At the SevenNet-l3i5 (machine-learned potential) level, baddeleyite-type NbNO (P21/c) shows a formation energy of -1.65 eV/atom.
At the WC level, ordered Zr<sub>0.5</sub>Ti<sub>0.5</sub>O<sub>2</sub> (Pmc2<sub>1</sub>, #26) shows a volume of 18.0 Å³/atom.
At the PBE+D4 level, a (001) film of SiO<sub>2</sub> (approximately 9 Å thick, with Se on the outermost O sites) shows an electron affinity of 4.06 eV.
According to PBEsol+D3, the c-BP (110) surface (12.8-Å-thick slab) (remark: doubtful: it includes the strain energy of another functional's geometry) has a surface energy of 2.47 J/m2.
According to GGA-PBEsol, an arsenic substitutional on selenium (AsSe) in a sheet of ordered AlTe<sub>0.5</sub>Se<sub>0.5</sub> (1 in every 9 substituted) (remark: doubtful) has an ionization energy of 5.20 eV.
Experiment gives ZnGeP2 (I-42d) a volume of 20.05 Å³/atom (diffraction). At the revPBE level, chalcopyrite ZnGeP2 (I-42d) shows a volume of 21.0 Å³/atom.
According to SevenNet-0+D3(BJ) (machine-learned potential), Hf<sub>2</sub>SnSiO<sub>8</sub> (I-4m2, #119) has a formation energy of -2.86 eV/atom.
According to PBE0@PBE, Ge3As4 (P-43m) has a calculated widest gap near the Fermi level of 1.181 eV and a calculated gap between filled and empty levels of 1.181 eV.
At the HSE06@PBE level, the wurtzite MgTe (10-10) surface (15.8-Å-thick slab) shows an electron affinity of 3.06 eV.
At the LDA level, a sheet of Pt<sub>2</sub>SSe<sub>2</sub>Te (P3m1, #156) (1 ML) (remark: doubtful) shows an electron affinity of 4.61 eV.
According to r2SCAN+D4, a neutral N vacancy (site 6 of 8) in In3Al5N8 (Pm) (32-atom cell) (remark: doubtful: the moment doesn't fit the electron count, so bands are partly filled on this k-mesh) has a net spin moment of the cell of 0.501 μB and a largest spin moment on one atom of 0.029 μB.
According to GGA-PBEsol, the (100) face of Ni-Cu-Al compound NiCuAl (I4mm, #107) (7.3-Å-thick slab) (remark: doubtful) has a density of states within about 0.2 eV of the Fermi level of 0.593 states/eV per atom.